## Li2MnSnSe4 (space group I-4), biaxially strained by +3% in the (110) plane
r²SCAN results
maximum local spin moment: 4.386 Bohr magnetons
strain energy per atom: 8.405 meV/atom
average in-plane stress (tensile positive): 1.804 GPa

## CoAu7Si2 (space group I4/mmm)
PBEsol+SOC results
maximum local spin moment: 1.894 Bohr magnetons
maximum absolute site-resolved orbital moment m_orb: 0.143 Bohr magnetons

## MnMoSe3Te (space group Pm)
rev-vdW-DF2 results
maximum local spin moment: 1.647 Bohr magnetons

## iron(III) oxybromide (space group P2/c)
rVV10+SOC results
maximum local spin moment: 3.570 Bohr magnetons
maximum absolute site-resolved orbital moment m_orb: 0.038 Bohr magnetons

## FeRhF5 (space group C2/c)
r²SCAN results
maximum local spin moment: 3.770 Bohr magnetons

## C6H23N3NiO7Se (space group P-1), on the lattice of C6H23N3NiO7S
r2SCAN+rVV10 results
maximum local spin moment: 1.638 Bohr magnetons

## manganese(II) hexafluorotitanate (space group Fm-3m)
LDA+U results
maximum local spin moment: 4.183 Bohr magnetons

## β-oxygen (O)
r2SCAN+D3(BJ) results
maximum local spin moment: 0.660 Bohr magnetons

## lead manganese tungstate (space group Fm-3m)
HSE12s results
maximum local spin moment: 4.598 Bohr magnetons

## Tl4MnSnF12 (space group R-3m), at 6 gigapascals
r²SCAN results
maximum local spin moment: 2.730 Bohr magnetons

## AgCu2MnSe4 (space group P1)
HSE06 results
maximum local spin moment: 4.131 Bohr magnetons

## Mn2RuC6As6 (space group P-31m)
PBEsol results
remark: not the ground state
maximum local spin moment: 3.843 Bohr magnetons

## Ag2Co2TeO6 (space group C2/m)
OFR2 results
maximum local spin moment: 2.592 Bohr magnetons

## Tl2CrF6 (space group P-3m1)
HSE06 results
maximum local spin moment: 2.018 Bohr magnetons

## NiRhF6 (space group R-3), fixed GeRhF6 cell
HSE06 results
maximum local spin moment: 1.786 Bohr magnetons

## manganese(II) selenide (space group Cmcm)
r²SCAN results
remark: not the ground state
maximum local spin moment: 4.498 Bohr magnetons

## C10H12Br2CuN4O2 (space group P-1), at 2 gigapascals
Hartree-Fock results
maximum local spin moment: 0.891 Bohr magnetons

## NaMnVF6 (space group P312)
r²SCAN results
maximum local spin moment: 4.609 Bohr magnetons

## C10H24Cu2N4O8 (space group P-1)
TPSS results
remark: not the ground state
maximum local spin moment: 0.000 Bohr magnetons

## K2MnGeF6 (space group R-3), biaxially strained by -2% in the (0001) plane
r²SCAN results
maximum local spin moment: 4.577 Bohr magnetons
strain energy per atom: 4.031 meV/atom
average in-plane stress (tensile positive): -1.867 GPa

## CCoTS (space group Fmm2), under uniaxial strain of -3% in the [010] direction, other dimensions fixed
PBEsol results
maximum local spin moment: 1.789 Bohr magnetons
strain energy per atom: 7.664 meV/atom
longitudinal stress in uniaxial tension (+) or compression (−): -4.190 GPa

## MnWC2 (space group P63/mmc), on the lattice of MnWN2
HSE03 results
maximum local spin moment: 3.007 Bohr magnetons

## LiCr2IO6 (space group R3)
PBEsol results
maximum local spin moment: 2.603 Bohr magnetons

## nickel molybdate (space group Cmcm), spin spiral with a rotation angle of 90°
rVV10+U results
maximum local spin moment: 1.819 Bohr magnetons
energy relative to the FM-initialized state: -1.786 meV per Ni atom
experiment: NiMoO4 (C2/m): ordered moment = 1.45 μB (for Ni, 1.5 K, neutron powder diffraction)